1. tetragonal Sn$_2$YAg [P4/mmm], at the lattice parameters of MgYSn$_2$: PBEsol (remark: doubtful) Fermi-surface average of v$_F$ 6.384 10⁵ m/s
2. rhombohedral In$_4$HgSb$_4$S [R3m], uniaxially strained by +1% along [1$\bar{1}$00]: HSE12 computed minimum direct energy gap 0.369 eV, E$_{strained}$ − E$_{unstrained}$ 0.467 meV per atom, axial stress under uniaxial loading (tensile positive) 0.420 GPa
3. monoclinic Zr$_2$Cu$_4$Se$_3$S$_3$ [Cm]: PET-MAD-S 1.6 (machine-learned potential) (remark: without LO-TO splitting) highest-frequency Γ mode without LO–TO splitting 365 cm^-1
4. Pb2Hg4Se3S3 [P1], +1% biaxial strain in the (001) plane: BEEF-vdW (remark: doubtful: it relaxed to a cell whose proportions differ from the given one's by over 8%) V/N 32.7 Å³/atom
5. Fe4SrBaP4 [Cmmm]: PBEsol DOS within ~0.4 eV of E$_F$ 0.599 states/eV per atom, mixing energy relative to BaFe$_2$P$_2$ and SrFe$_2$P$_2$ in the I4/mmm structure 11.16 meV per atom
6. MnCo2Ga3 [P4/mmm], -2.4% biaxial strain in the (110) plane: PBEsol DOS within ~0.2 eV of E$_F$ 0.439 states/eV per atom, spin polarization near the Fermi level -3.75 %, maximum spin magnetic moment on a single atom 2.209 Bohr magnetons, E$_{strained}$ − E$_{unstrained}$ 13.55 meV per atom, avg. in-plane stress (+ = tension) -8.024 GPa
7. trigonal BiNiRbF$_6$ [P3]: LDA maximum spin magnetic moment on a single atom 1.658 Bohr magnetons
8. orthorhombic AuK$_2$BrCl$_3$ [Amm2]: HSE06 V/N 31.9 Å³/atom
9. monoclinic Ga$_3$In$_2$AgS$_4$Se$_4$ [P2]: PBEsol E$_f$ -0.53 eV/atom
10. trigonal B$_3$PAsSb [P3m1], -1.5% (0001) biaxial strain: r²SCAN strain component in the direction normal to (0001) 0.351 %
11. purple plague (AuAl$_2$), -1.2% (001) biaxial strain: EAM (force field) (remark: without LO-TO splitting) highest-frequency Γ mode without LO–TO splitting 195 cm^-1
12. BaCaBiF [P4/nmm]: PBEsol computed minimum direct energy gap 1.035 eV
13. Li2ZnSiS4 [Pmn21]: r2SCAN+D4 m$_e$* 0.31 mₑ
14. monoclinic CuMgKSe$_2$ [P2/c], pressurized to 4 GPa: LDA V/N 21.2 Å³/atom
15. SiGeO4 [P1]: r2SCAN+D3(BJ)-ATM average high-frequency dielectric constant 2.353, long-wavelength refractive index n$_∞$ averaged over polarisation directions 1.534
16. tetragonal ZnAgNaSiTe$_4$ [I$\bar{4}$]: r²SCAN (remark: without LO-TO splitting) highest-frequency Γ mode without LO–TO splitting 348 cm^-1
17. RbLiGeF6 [P312], +2.4% shear strain between [0001] and [1-100]: r²SCAN lowest Γ-point phonon frequency excluding acoustic modes (imaginary reported as negative) 61.51 cm^-1, average high-frequency dielectric constant 1.866, long-wavelength refractive index n$_∞$ averaged over polarisation directions 1.366
18. BeCuAgGeS4 [I-4]: PBEsol V/N 18.0 Å³/atom
19. monoclinic Mo$_2$NbTa [Pm]: HSE06 computed energy gap 0.00 eV
20. tetragonal SnMgNa$_2$Se$_4$ [I$\bar{4}$]: MACE-MPA-0 (machine-learned potential) (remark: doubtful: it relaxed to a cell whose proportions differ from the given one's by over 8%) Voigt–Reuss–Hill shear modulus 6.91 GPa, VRH Young's modulus 18.97 GPa, elastic modulus C$_{11}$ 42.46 GPa, elastic modulus C$_{12}$ 21.63 GPa, elastic modulus C$_{13}$ 23.73 GPa, elastic modulus C$_{33}$ 22.46 GPa
21. monoclinic AlCrMnB$_2$ [C2/m]: HSE06 V/N 8.9 Å³/atom
22. monoclinic GaIn$_3$N$_2$As$_2$ [Cm], -1% (010) biaxial strain: PBEsol V/N 19.4 Å³/atom
23. YMg2SbO6 [R3], on the lattice of YCd2SbO6: HSE06+BSE exciton binding energy (lowest direct state) 0.839 eV, lowest bright exciton energy 3.752 eV, real part of the complex refractive index at 589 nm with excitonic effects 2.011
24. tetragonal PtNb [P4/mmm]: r²SCAN basal-plane ρλ 8.122 10⁻¹⁶ Ω m², ρλ along the c-axis 9.221 10⁻¹⁶ Ω m²
25. orthorhombic Hg$_2$CuBSe$_2$S$_2$ [Pmn2$_1$]: PBEsol calculated density 7.096 g cm⁻³, nearest-neighbor distance averaged over all atoms 2.159 Å, cell parameter a 7.577 Å, length of lattice vector b 6.792 Å, lattice constant c 6.345 Å, average Cu-site bond length (4 nearest neighbors) 2.354 Å
26. rhombohedral Cd$_3$Mg$_2$SeTe$_4$ [R3m], (10$\bar{1}$0) plane strained biaxially by +2.4%, remaining dimensions unchanged: r²SCAN lowest Γ-point phonon frequency excluding acoustic modes (imaginary reported as negative) 23.61 cm^-1
27. LaAlB2O6 [R-3]: LDA V/N 10.2 Å³/atom
28. cubic sodium antimonide [Fm$\bar{3}$m], +1.5% (001) biaxial strain: PET-MAD-S 1.6 (machine-learned potential) V/N 25.9 Å³/atom; vs measured: unstrained Na3Sb (P63/mmc): volume 29.48 Å³/atom (diffraction)
29. monoclinic BiYLa$_4$O$_6$ [C2/m]: PBEsol DOS within ~0.4 eV of E$_F$ 0.415 states/eV per atom, max. Γ phonon freq. (computed cell) 448.2 cm^-1
30. monoclinic bismuth selenochloride (BiSeCl) [P2$_1$/m]: rVV10 average Bi-site bond length (6 nearest neighbors) 2.933 Å
31. monoclinic KICl [Cm]: r²SCAN computed minimum direct energy gap 2.069 eV
32. In2Al3PAs4 [I-4m2], +2.4% shear strain between [001] and [100]: HSE06 computed minimum direct energy gap 1.762 eV